DFT results

Ag4Br2I3Cl3 (space group Cm) by v2-sregTM → near-Fermi-level density of states (DOS, window half-width ≈ 0.4 eV) 0.614 states/eV per atom
monoclinic AgCu3Fr2Rb2Te4 (space group Cm, #8) by DFT (PBEsol) → effective mass of electrons 0.07 mₑ
In3Ga2P3As2 (space group Imm2), +2% biaxial strain in the (001) plane by DFT (r2SCAN) → E_strain 6.036 meV per atom, mean in-plane stress σ∥ (positive = tensile) 1.929 GPa
cubic Hf4O (space group Pm-3m, #221) by DFT (r2SCAN) (remark: doubtful) → volume per atom 18.1 A^3/atom
rhombohedral CoCr3Nb2 (space group R-3m, #166) by MACE-MPA-0 (machine-learned potential) → bulk elastic modulus 192 GPa
Rh3ZnGa2 (space group P4/mmm) by PET-OMat-S (machine-learned potential) → polycrystalline shear modulus in the Voigt-Reuss-Hill approximation 79.94 GPa, Young's modulus E in the Hill approximation 208.0 GPa, elastic stiffness c11 282.9 GPa, elastic stiffness c12 123.3 GPa, elastic stiffness c13 120.5 GPa, elastic stiffness c33 274.8 GPa
trigonal HfPbS3Te (space group P3m1, #156), in the HfSnS3Te lattice by rev-vdW-DF2 → near-Fermi-level density of states (DOS, window half-width ≈ 0.2 eV) 0.482 states/eV per atom
hexagonal AlCu3Ni2 (space group P6/mmm, #191) by WC → near-Fermi-level density of states (DOS, window half-width ≈ 0.2 eV) 0.476 states/eV per atom
SnSi3Ge4 (space group P3m1) by DFT (r2SCAN) → volume per atom 23.1 A^3/atom
trigonal Ac2O2Se (space group P-3m1, #164) by AM05 → calculated band-gap energy 2.36 eV
tetragonal AlInN4Sc2 (space group P4mm, #99), biaxially strained by +2.25% in the (001) plane by PET-OMat-S (machine-learned potential) → volume per atom 11.6 A^3/atom
tetragonal GaHfRu2 (space group P4/mmm, #123) by DFT (r2SCAN) → volume per atom 15.1 A^3/atom
orthorhombic LiMgO3Tl (space group Imm2, #44) by MVS → effective mass of electrons 0.29 mₑ
trigonal AgS2Sc (space group P-3m1, #164) by DFT-LDA → bulk elastic modulus 96 GPa
monoclinic HgSTe3Zn3 (space group Cm, #8) by Stillinger-Weber (force field) → bulk elastic modulus 63 GPa
tetragonal AlNi6Si (space group P4/mmm, #123) by hybrid DFT (HSE06) (remark: doubtful; without LO-TO splitting) → highest optical phonon frequency at Γ 340 1/cm
monoclinic Cu2InO16ScW4 (space group C2, #5) by DFT (PBEsol) → reciprocal of the direction-averaged inverse hole effective mass 1.980 mₑ, polycrystalline shear modulus in the Voigt-Reuss-Hill approximation 51.83 GPa, Young's modulus E in the Hill approximation 138.0 GPa, maximum zone-centre vibrational frequency of the computational cell 847.4 1/cm, alloy formation enthalpy from the C2/c parent compounds CuInW2O8 and CuScW2O8 0.599 meV per atom, Poisson's ratio (Voigt–Reuss–Hill average) 0.331
tetragonal CdHgS4Zn2 (space group P-42m, #111) by SG4 → volume per atom 22.0 A^3/atom
triclinic AlClS (space group P-1, #2) by MACE-MPA-0+D3(BJ) (machine-learned potential) → volume per atom 25.0 A^3/atom
WInO4 (space group P21/c), -3.6% uniaxial strain along [100], other dimensions held by r2SCAN-L → calculated band-gap energy 0.00 eV
rhombohedral Cd4SSe4Zn (space group R3m, #160) by DFT (PBEsol) → reciprocal of the direction-averaged inverse hole effective mass 0.181 mₑ
AgSn4 (space group Ccce) by DFT (r2SCAN) (remark: doubtful) → near-Fermi-level density of states (DOS, window half-width ≈ 0.2 eV) 0.449 states/eV per atom
orthorhombic Co2Pb3Sn (space group Fmm2, #42) by DFT (PBEsol) → formation energy from the elements 0.18 eV atom⁻¹
monoclinic AgPO3 (silver metaphosphate) (space group C2/m, #12) by PET-OMAD-S (machine-learned potential) → volume per atom 10.9 A^3/atom; vs lab value: AgPO3 (P21/c): volume 13.11 Å³/atom (diffraction)
tetragonal Br2Cl4Cs2Se (space group I4/mmm, #139), (001) in-plane biaxial strain of +3%, no out-of-plane cell relaxation by DSH → calculated minimum direct energy gap 4.424 eV
AlCoB (space group P4/nmm) by AM05 → near-Fermi-level density of states (DOS, window half-width ≈ 0.2 eV) 0.429 states/eV per atom
orthorhombic AuCo2Fe2Ti (space group Imm2, #44) by DFT (PBEsol) (remark: doubtful) → formation energy from the elements -0.20 eV atom⁻¹
Rh2O3(II)-type indium(III) oxide, [010] axis strained uniaxially by +1.5% by optB88-vdW → calculated band-gap energy 0.96 eV; vs lab value: unstrained In2O3 (Ia-3): optical gap 3.7 eV
Y10PN (space group P2/m) by AM05 (remark: doubtful: it includes the strain energy of another functional's geometry) → formation energy from the elements -0.53 eV atom⁻¹
Cu3BS4 (space group I-42m) by hybrid DFT (HSE06) → near-Fermi-level density of states (DOS, window half-width ≈ 0.2 eV) 0.505 states/eV per atom
orthorhombic Pd3Ta2Zn6Zr (space group Imm2, #44) by DFT (PBEsol) → bulk elastic modulus 159 GPa
orthorhombic B4NP3 (space group Imm2, #44), biaxially strained by +3% in the (010) plane by GFN1-xTB (tight binding) → volume per atom 14.8 A^3/atom